Computed values

Task: estimate the DFT-PBE result for F4 Sc1 Tl1 (No. 123) (+3% uniaxial strain along [001], other dimensions held).
Answer: theoretical E_g^dir 4.445 eV

Task: estimate the DFT-r2SCAN result for Co2 Ge1 Mn1 (No. 225).
Answer: compression modulus 212 GPa

Task: estimate the HSE06@PBE result for Ga8 S1 Se7 (No. 156) (-3.6% biaxial strain in the (0001) plane).
Answer: theoretical band gap 2.05 eV

Task: estimate the DFT (LDA) result for Al1 Se2 Tl1 (No. 140) (+2.25% biaxial strain in the (100) plane).
Answer: theoretical band gap 0.27 eV

Task: estimate the PET-OMat-S (machine-learned potential) result for B2 Nb2 O7 S1 (No. 8) (-3% biaxial strain in the (010) plane).
Answer: volume 10.0 Å³ per atom

Q: What does DFT-PBE give for O6 Sc1 Sr2 Ta1 (No. 38)?
A: The ΔH_f is -3.15 eV per atom.

Q: What does DFT-r2SCAN give for cubic PbZrO3 (Pm-3m) (started as Pmmm)?
A: The volume is 14.4 Å³ per atom.
Experimentally, PbZrO3 (Pbam) has a volume of 14.27 Å³/atom (100 K, diffraction).

Q: What does revTPSS give for Ag1 Al2 Cu5 (No. 166)?
A: The average DOS within approximately ±0.2 eV of the Fermi level is 0.267 states/eV per atom.